DFT results

Formula  Space group  System  Theory  Result  experiment
NaIn2I3  Immm  -  SCAN+rVV10  computed min. direct gap 2.109 eV  -
chalcopyrite-type ZnSnP₂  -  +1.6% biaxial strain in the (100) plane  DD-r2SCANH+SOC  computed min. direct gap 1.498 eV  unstrained ZnSnP2 (I-42d): band gap = 1.45 eV (298 K)
Sr₂AuP  R3m, no. 160  -  GW (G₀W₀@r2SCAN)  computed min. direct gap 1.207 eV  -
half-Heusler NbIrSn  -  +1.6% biaxial strain in the (001) plane  HSE  computed min. direct gap 1.664 eV  -
BeZn4S5  I-4m2  +2.4% biaxial strain in the (001) plane, other dimensions held  HISS  computed min. direct gap 4.108 eV; strain energy E_s 11.78 meV per atom; mean in-plane stress σ_∥ (positive = tensile) 4.058 GPa  -
Ba₂TlTaO₆  Fm-3m, no. 225  on the lattice of Ra2TlTaO6  DD-r2SCANH  computed min. direct gap 4.422 eV  -
FrCuS  Cmcm, no. 63  -  DD-r2SCANH  computed min. direct gap 3.476 eV  -
LiO  C2/m, no. 12  -2.4% uniaxial strain along [010]  SCAN  computed min. direct gap 3.314 eV  unstrained LiO (P63/mmc): optical gap = 3.0 eV (powder, 295 K, UV/Vis diffuse reflectance)
BiGaSeO₆  P312, no. 149  on the lattice of BiGaTeO6  HSE  computed min. direct gap 2.894 eV  -
SrS2  I4/mcm  -  HSE12  computed min. direct gap 3.268 eV  -
HP-Bi₂O₃  -  +1.6% biaxial strain in the (10-10) plane  r2SCAN+rVV10+SOC  computed min. direct gap 1.981 eV  unstrained Bi2O3 (β, tetragonal, P-421c): band gap = 2.58 eV
BaSnF₆  Fm-3m, no. 225  -1.6% biaxial strain in the (001) plane  DD-r2SCANH+SOC  computed min. direct gap 12.90 eV  -
Ca₂AlNbO₆  I4/m, no. 87  -  LDA  computed min. direct gap 3.436 eV  -
Y₂SSeH₂  P-3m1, no. 164  -  HISS+SOC  computed min. direct gap 3.258 eV  -
CdZn₃O₄  R3m, no. 160  -  rMGGAC  computed min. direct gap 0.614 eV  CdZn3O4 (alloy, P63mc): band gap = 2.46 eV (film, near-band-edge luminescence)
3R-MoSe₂  -  -2.4% uniaxial strain along [0001]  HSE06+D3(BJ)  computed min. direct gap 1.882 eV  unstrained MoSe2 (P63/mmc): smallest direct gap = 1.57 eV (300 K, A exciton transition energy, exciton binding not added)
GaAl₂PAs₂  I-4m2, no. 119  -  PBEsol+SOC  computed min. direct gap 1.266 eV  -
In₄SnO₈  C2/m, no. 12  -0.8% uniaxial strain along [001]  r²SCAN  computed min. direct gap 1.711 eV  -
marcasite-type FeSe₂  Pnnm, no. 58  at 8 GPa  HSE  computed min. direct gap 2.218 eV  -
PN₂Br₅  P1, no. 1  -  rev-vdW-DF2  computed min. direct gap 1.461 eV  -
HgCd₃Te₄  Amm2, no. 38  -  DD-RSH-CAM  computed min. direct gap 1.132 eV  Cd0.75Hg0.25Te (alloy, F-43m): optical gap = 1.15 eV (film, electrodeposited as x = 0.72, annealed at 300 C with Hg loss, optical absorption)
TlHfS₂Cl  P2₁/m, no. 11  +3% uniaxial strain along [010]  GW (G₀W₀@HSE06)  computed min. direct gap 2.754 eV  -
Cu₃TaS₃Te  R3m, no. 160  +3.38% shear strain between [0001] and [1-100]  HSE  computed min. direct gap 3.027 eV; strain energy E_s 2.363 meV per atom; shear component of the stress tensor 0.975 GPa  -
Na2POF5  Imm2  -  HSE  computed min. direct gap 6.523 eV  -
CsRb₂TlCl₆  R3, no. 146  -  r²SCAN  computed min. direct gap 3.146 eV  -
InGa₃Sb₄  P3m1, no. 156  -  HSE  computed min. direct gap 0.283 eV  Ga0.75In0.25Sb (alloy, F-43m): band gap = 0.5 eV (polycrystal, 300 K, electrical and optical)
Sr3As2  P-3m1  -  GGA-PBEsol  computed min. direct gap 0.749 eV  -
AlBP2  R3m  -1% uniaxial strain along [0001]  LDA  computed min. direct gap 1.524 eV  -
Be₂Sn₂PAs₃  C2, no. 5  -  HSE  computed min. direct gap 1.534 eV  -
HfSe₂  R-3m, no. 166  -  revPBE0  computed min. direct gap 2.951 eV  HfSe2 (1T, P-3m1): smallest direct gap = 2.02 eV (reflectivity)
Ti₃GeO₈  Pmmm, no. 47  on the lattice of Sn3GeO8  evGW@r2SCAN  computed min. direct gap 2.841 eV  -
MgZn2O3  P3m1  +3% biaxial strain in the (0001) plane  r2SCANh  computed min. direct gap 2.571 eV  MgZn2O3 (alloy, P63mc): band gap = 3.99 eV (film, optical transmission)